{"formula": "Al3Cu3Rh", "sg": "No. 160", "xc": "vdW-DF2", "density of states within about 0.2 eV of the Fermi level [states/eV per atom]": 0.440}
{"formula": "Sn2Y", "sg": "No. 63", "case": "+1.2% isotropic strain within the (001) plane", "xc": "LDA", "density of states within about 0.2 eV of the Fermi level [states/eV per atom]": 0.440, "energy relative to the unstrained cell [meV/atom]": 2.575, "mean in-plane stress, positive in tension [GPa]": 1.370}
{"formula": "Lu6O12Te", "sg": "No. 148", "case": "in the Bi6TeO12 lattice", "xc": "r2SCAN", "electron effective mass [m_e]": 0.51}
{"formula": "AuClS2", "sg": "No. 20", "xc": "r2SCAN+D3(BJ)", "median energy of the optical transitions [eV]": 2.474}
{"formula": "AlMg2Si2", "sg": "No. 71", "case": "uniaxial [010] strain of +1.6%, laterally clamped", "xc": "HSE06", "theoretical band gap [eV]": 0.0}
{"formula": "Sn2TaSe4Te2", "sg": "P3m1", "xc": "rev-vdW-DF2", "volume [Å³/atom]": 26}
{"formula": "C6H9N3O2", "sg": "No. 4", "lab value": "volume = 8.85 Å³/atom (105 K, diffraction)", "xc": "rVV10", "volume [Å³/atom]": 9}
{"formula": "ordered InTe0.25Se0.5S0.25", "sg": "No. 156", "xc": "PBEsol+D3(BJ)", "remark": "doubtful: the gap is so narrow that the bands may be inverted", "electron effective mass [m_e]": 0.07}
{"formula": "PbS4Sn2Zn", "sg": "No. 99", "xc": "PET-MAD-S 1.6 (machine-learned potential)", "remark": "without LO-TO splitting", "highest zone-center phonon [cm-1]": 304}
{"formula": "IrV5", "sg": "No. 65", "case": "under 8 GPa pressure", "xc": "LDA", "reflectance at 589 nm [%]": 62.36, "refractive index at 589 nm": 3.496, "extinction coefficient at 589 nm": 4.115, "refractive index at 193 nm": 1.075, "extinction coefficient at 193 nm": 2.607}
{"formula": "ordered Zr0.5Ti2.5C2", "sg": "No. 156", "xc": "MS1", "volume [Å³/atom]": 13}
{"formula": "C54 TiSi2", "sg": "Fddd", "case": "+0.75% shear strain between [100] and [001]", "xc": "r2SCAN", "mean distance to the nearest neighbour [Å]": 2.527, "shortest distance from Ti to its first shell of neighbours [Å]": 2.543, "longest distance from Ti to its first shell of neighbours [Å]": 2.781}
{"formula": "LiTaIrAl", "sg": "F-43m", "xc": "SCAN+rVV10", "hole mass (harmonic mean over directions) [m_e]": 0.266}
{"formula": "ordered Ge0.25Si0.75", "sg": "No. 115", "case": "in the SnSi3 lattice", "xc": "MACE-MPA-0 (machine-learned potential)", "bulk modulus [GPa]": 44}
{"formula": "Ni2Sn3", "sg": "No. 164", "xc": "PBEsol+DMFT", "theoretical band gap [eV]": 0.0}
{"formula": "BaAg2AlSe4", "sg": "I222", "xc": "LDA", "density of states within about 0.2 eV of the Fermi level [states/eV per atom]": 0.356}
{"formula": "CrN4Ti4", "sg": "No. 87", "xc": "r2SCAN+rVV10", "density of states within about 0.2 eV of the Fermi level [states/eV per atom]": 0.384, "spin polarisation near the Fermi level [%]": -20.24, "largest spin moment on one atom [μB]": 1.990}
{"formula": "Hf3Se5Te", "sg": "No. 146", "xc": "r2SCAN+D3(BJ)", "theoretical smallest direct gap [eV]": 1.349}
{"formula": "Ga2Ru", "sg": "No. 70", "case": "+0.5% isotropic strain within the (001) plane", "lab value": "unstrained Ga2Ru (Fddd): band gap = 0.42 eV", "xc": "QSGW", "theoretical band gap [eV]": 0.6}
{"formula": "Ca3MgO", "sg": "No. 221", "xc": "LDA", "volume [Å³/atom]": 23}
{"formula": "PbSe3SnZn", "sg": "No. 11", "xc": "SOGGA", "formation energy [eV/atom]": -0.5}
{"formula": "AuZn5", "sg": "No. 11", "case": "-0.75% isotropic strain within the (010) plane", "xc": "LDA", "density of states within about 0.4 eV of the Fermi level [states/eV per atom]": 0.256}
{"formula": "cadmium(II) selenide (CdSe)", "sg": "No. 225", "lab value": "CdSe (P63mc): volume = 28.05 Å³/atom (diffraction)", "xc": "PET-MAD-S 1.6 (machine-learned potential)", "volume [Å³/atom]": 23}
{"formula": "AsS3Sb3", "sg": "No. 166", "case": "-1.5% isotropic strain within the (0001) plane", "xc": "r2SCAN+D3(BJ)", "strain normal to the (0001) plane [%]": 2.228}
{"formula": "Mn5P3", "sg": "I4/mcm", "xc": "r2SCAN", "magnetic moment [μB/atom]": 1.8}
{"formula": "Ba2O3Zn", "sg": "No. 71", "case": "-1% [100] uniaxial strain", "xc": "HSE06", "electron effective mass [m_e]": 0.61}
{"formula": "Ba2BiTaO6", "sg": "C2/m", "case": "+2% uniaxial strain along [100]", "xc": "PBEsol", "remark": "without LO-TO splitting", "highest zone-center phonon [cm-1]": 757}
{"formula": "Ba2O5Y2", "sg": "No. 14", "xc": "SevenNet-l3i5 (machine-learned potential)", "lowest optical phonon at the zone centre (negative if imaginary) [cm⁻¹]": -52.75}
{"formula": "GaTiZn", "sg": "No. 194", "xc": "PBEsol+DMFT", "largest lasting moment of a d shell in the paramagnet [μB]": 0.137, "largest instantaneous moment of a d shell [μB]": 1.696, "mass enhancement of the quasiparticles": 1.200}
{"formula": "H4MnSb3NS6", "sg": "R3", "xc": "PBEsol+DMFT", "largest lasting moment of a d shell in the paramagnet [μB]": 4.822, "largest instantaneous moment of a d shell [μB]": 4.840}
{"formula": "ordered CsMgZn3As1.5P1.5", "sg": "No. 5", "case": "ordered, space group C2, 73% unlike pairs", "xc": "r2SCAN", "theoretical smallest direct gap [eV]": 0.726}
{"formula": "Br6In2Zr", "sg": "No. 162", "case": "under 3 GPa pressure", "xc": "GLLB-SC", "theoretical smallest direct gap [eV]": 1.865}